Calculated properties

Formula & Space group & System & Method & Remark & Result & experiment \\
\hline
tetragonal ordered MgTe$_{0.2}$Se$_{0.8}$ & #119 & 300 K & r2SCAN+rVV10 & - & cubic force at classical thermal amplitudes (% of harmonic) 22; four-phonon percentage of the total scattering rate of heat-carrying phonons 17; coherence contribution to lattice thermal conductivity in percent 1 & - \\
tetragonal Pb$_4$ZrTi$_3$O$_{12}$ & #107 & - & r²SCAN & - & spontaneous polarization 100 μC/cm2; upper bound on the polarization switching barrier 35.1 meV atom⁻¹; upper bound to the double-well depth of the polar distortion 35.1 meV atom⁻¹; upper limit of the intrinsic coercive field 6.4 MV/cm; energy of the nonpolar reference structure relative to the polar phase 35.1 meV atom⁻¹ & - \\
ZnGaAlSe4 & I-4 & at 600 K & r²SCAN & - & κ$_{ph}$ ∥ a 4.5 W m-1 K-1; phonon thermal conductivity along b 4.5 W m-1 K-1; lattice part of the thermal conductivity along c 3.9 W m-1 K-1 & - \\
SrLaCuSe2S & Cmcm & - & HSE06 & - & high-frequency dielectric constant 6.22; refractive index (RI) 2.49; birefringence Δn 0.127; sub-gap reflectivity R 0.183; high-frequency polarizability α$_∞$ 22.6 Å³ per formula unit & - \\
monoclinic BaMoF$_5$ & #15 & - & r2SCAN+U & - & cell volume per atom 19.6 A^3/atom & - \\
tetragonal LiCa$_2$C$_3$H & #127 & - & r²SCAN & - & cell volume per atom 12.3 A^3/atom & volume = 12.48 Å³/atom (150 K, diffraction) \\
AuCu3-type YIn3 & Pm-3m & - & r²SCAN & - & λ 0.51; Σλ_ν/λ for the three lowest phonon branches (ν = 1–3) 30 %; critical temperature for superconductivity 0.97 K; anisotropic superconducting transition temperature 0.97 K; T$_c$^McMillan 1.1 K; superconducting transition temperature from the Allen–Dynes formula 1.1 K & superconducting temperature = 0.78 K (L1_2) \\
orthorhombic BaSi & #63 & - & r²SCAN & - & λ 0.16; Σλ_ν/λ for the three lowest phonon branches (ν = 1–3) 29 %; critical temperature for superconductivity 0.00 K; anisotropic superconducting transition temperature 0.00 K; phonon-enhanced Sommerfeld coefficient 1.4 mJ/(K² mol of formula units); density of states at the Fermi level for both spins 0.26 per eV per atom & - \\
Cu2HgSnTe2S2 & C2 & - & r2SCAN+SOC & The undoped crystal's own electrons and holes change the coefficient by 10 μV/K or more up to 10¹⁹ per cm³ at 300 K, up to 10²⁰ at 600 K and up to 10²⁰ at 900 K, and the second set's often at heavier doping and lower temperature too. Those values, of which some even have their sign reversed, hang on the gap, and on giving electrons and holes the same relaxation time. r2SCAN usually makes a gap too narrow. HSE06 gives these bands a gap of 0.51 eV & Seebeck coeff. (intrinsic, 3rd most conductive direction, 300 K) -122 uV/K; Seebeck coeff. (intrinsic, 3rd most conductive direction, 600 K) -134 uV/K; Seebeck coeff. (intrinsic, 3rd most conductive direction, 900 K) -63 uV/K & - \\
monoclinic Ba$_2$V$_2$O$_7$ & #12 & electron transport & HSE06+SOC & - & Seebeck coefficient at 900 K and a carrier concentration of 1e+18 cm⁻³ -809 uV/K; Seebeck coefficient at 900 K and a carrier concentration of 1e+19 cm⁻³ -611 uV/K; Seebeck coefficient at 900 K and a carrier concentration of 1e+20 cm⁻³ -412 uV/K; Seebeck coefficient at 900 K and a carrier concentration of 1e+21 cm⁻³ -214 uV/K & - \\
AlB2-type BaGa$_2$ & #191 & - & r²SCAN & - & phonon free energy F$_{ph}$(50 K) 19 meV atom⁻¹; phonon free energy F$_{ph}$(100 K) 12 meV atom⁻¹; phonon free energy F$_{ph}$(200 K) -16 meV atom⁻¹; phonon free energy F$_{ph}$(298 K) -56 meV atom⁻¹; phonon free energy F$_{ph}$(600 K) -223 meV atom⁻¹; phonon free energy F$_{ph}$(1000 K) -505 meV atom⁻¹ & - \\
double perovskite Ba$_2$MgMoO$_6$ & - & - & r²SCAN & - & average self-force constant of Ba 117 N/m; average self-force constant of Mg 137 N/m; average self-force constant of Mo 562 N/m; average self-force constant of O 182 N/m & - \\
K2GdF5 & Pnma & at 300 K & r²SCAN & - & cubic force at classical thermal amplitudes (% of harmonic) 23; four-phonon percentage of the total scattering rate of heat-carrying phonons 12; coherence contribution to lattice thermal conductivity in percent 29 & - \\
α-SrCN$_2$ & #62 & holes & r2SCAN+SOC & - & Seebeck coefficient at 300 K and a carrier concentration of 1e+18 cm⁻³ 618 uV/K; Seebeck coefficient at 300 K and a carrier concentration of 1e+19 cm⁻³ 420 uV/K; Seebeck coefficient at 300 K and a carrier concentration of 1e+20 cm⁻³ 225 uV/K; Seebeck coefficient at 300 K and a carrier concentration of 1e+21 cm⁻³ 99 uV/K & - \\
La2O2Te & P63/mmc & at 300 K & r²SCAN & - & κ$_{ph}$ ∥ a 7.3 W m-1 K-1; phonon thermal conductivity along b 7.3 W m-1 K-1; lattice part of the thermal conductivity along c 7.2 W m-1 K-1 & - \\
monoclinic Na$_2$HPO$_4$ & #14 & electron transport & r2SCAN+SOC & - & maximum S²σ/τ at 300 K 3.0 ×10¹⁰ W/(m K² s); maximum S²σ/τ at 600 K 8.3 ×10¹⁰ W/(m K² s); maximum S²σ/τ at 900 K 15 ×10¹⁰ W/(m K² s) & - \\
Y2ZnMnO6 & P21/c & - & r2SCAN+U & - & phonon free energy F$_{ph}$(50 K) 64 meV atom⁻¹; phonon free energy F$_{ph}$(100 K) 63 meV atom⁻¹; phonon free energy F$_{ph}$(200 K) 55 meV atom⁻¹; phonon free energy F$_{ph}$(298 K) 39 meV atom⁻¹; phonon free energy F$_{ph}$(600 K) -46 meV atom⁻¹; phonon free energy F$_{ph}$(1000 K) -214 meV atom⁻¹ & - \\
trigonal CaMg$_5$As$_4$ & #164 & - & r²SCAN & - & 1D u$_{rms}$(Ca) at 0 K 0.053 Å; 1D u$_{rms}$(Mg) at 0 K 0.061 Å; 1D u$_{rms}$(As) at 0 K 0.043 Å & - \\
hexagonal BiTeCl & #186 & - & r2SCAN+rVV10 & - & upper limit of the phonon spectrum 196 cm-1; centroid of the phonon DOS 102 cm-1; T$_D$ derived from the average phonon frequency 196 K; widest gap in the phonon density of states 9 cm-1; E$_{ZPE}$ 19.0 meV atom⁻¹; isochoric specific heat capacity (298 K) 0.196 kJ/(kg K) & - \\
orthorhombic ordered CdTe$_{0.75}$Se$_{0.25}$ & #25 & - & HSE06+SOC & - & Seebeck coefficient α at 600 K without doping -680 uV/K; Seebeck coefficient α at 900 K without doping -452 uV/K & - \\
Cr2GeVSe6 & R3 & - & r²SCAN & has imaginary modes & softest phonon mode frequency (negative if unstable) -59 cm-1; upper limit of the phonon spectrum 257 cm-1 & - \\
rhombohedral CoPdF$_6$ & #148 & - & r2SCAN+U & - & Co-projected ⟨ω$_{ph}$⟩ 222 cm-1; Pd-projected ⟨ω$_{ph}$⟩ 274 cm-1; F-projected ⟨ω$_{ph}$⟩ 323 cm-1 & - \\
tetragonal Ca$_3$Cu$_2$O$_4$Br$_2$ & #139 & 300 K & r2SCAN+rVV10 & - & cubic force at classical thermal amplitudes (% of harmonic) 17; four-phonon percentage of the total scattering rate of heat-carrying phonons 10; coherence contribution to lattice thermal conductivity in percent 7 & - \\
monoclinic SrAg$_2$RhF$_8$ & #10 & - & r²SCAN & - & 1D u$_{rms}$(Ag) at 298 K 0.121 Å; 1D u$_{rms}$(Sr) at 298 K 0.115 Å; 1D u$_{rms}$(Rh) at 298 K 0.090 Å; 1D u$_{rms}$(F) at 298 K 0.128 Å & - \\
alpha-NbO$_2$ & - & - & r²SCAN & - & position of the strongest Raman peak 777 cm-1; percentage contribution of the strongest mode to the total integrated Raman intensity 15; absolute Raman scattering efficiency of the strongest line 40000 ×10⁻⁹ per cm per sr; total Raman scattering efficiency 260000 ×10⁻⁹ per cm per sr; average electronic permittivity ε$_{el}$ 9.74 & electronic permittivity = 7.4 (low-temperature tetragonal, along c, 298 K, IR reflectance oscillator fit) \\
defect chalcopyrite ZnGa2S4 & I-4 & - & r²SCAN & - & upper limit of the phonon spectrum 396 cm-1; highest zone-centre LO frequency 396 cm-1; centroid of the phonon DOS 228 cm-1; T$_D$ derived from the average phonon frequency 438 K; widest gap in the phonon density of states 37 cm-1; E$_{ZPE}$ 42.4 meV atom⁻¹ & - \\
hexagonal YPdSn & #189 & - & PBEsol+SOC & - & Drude plasma energy 2.9 eV; v$_F$,rms 0.43 ×10⁶ m/s; density of states at the Fermi level for both spins 0.36 per eV per atom; λ 0.21; transport EPC parameter 0.24; phonon energy at which the cumulative transport electron-phonon coupling reaches half its total 12 meV & - \\
Mg4Te3S & Pmn21 & - & r2SCAN+rVV10 and r2SCAN & signs depend on the cell's orientation & piezo coefficient d15 10.1 pC/N; piezo coefficient d24 10.6 pC/N; piezo coefficient d31 4.2 pC/N; piezo coefficient d32 4.5 pC/N; piezo coefficient d33 -9.1 pC/N & - \\
rhombohedral V$_2$Fe$_3$Ge$_2$ & #160 & - & r²SCAN & - & upper limit of the phonon spectrum 398 cm-1; highest zone-centre LO frequency 398 cm-1; centroid of the phonon DOS 245 cm-1; T$_D$ derived from the average phonon frequency 471 K; widest gap in the phonon density of states 0 cm-1; E$_{ZPE}$ 45.6 meV atom⁻¹ & - \\
SrMnO3 & Pm-3m & at 300 K & r2SCAN+U & - & cubic force at classical thermal amplitudes (% of harmonic) 15; four-phonon percentage of the total scattering rate of heat-carrying phonons 13; coherence contribution to lattice thermal conductivity in percent 7 & - \\
orthorhombic BaPbO$_3$ & #74 & - & r²SCAN & has imaginary modes; may be too low, without LO-TO splitting & upper limit of the phonon spectrum 625 cm-1 & - \\
monoclinic La$_2$Cu(SeO$_3$)$_4$ & #14 & - & r²SCAN & - & r.m.s. amplitude of vibration of selenium parallel to the a axis at 298 K 0.101 Å; rms vibrational amplitude of Se in the b direction at 298 K 0.132 Å; r.m.s. amplitude of thermal vibration of Se along the c-axis at T = 298 K 0.091 Å; r.m.s. amplitude of vibration of oxygen parallel to the a axis at 298 K 0.150 Å; rms vibrational amplitude of O in the b direction at 298 K 0.157 Å; r.m.s. amplitude of thermal vibration of O along the c-axis at T = 298 K 0.106 Å & - \\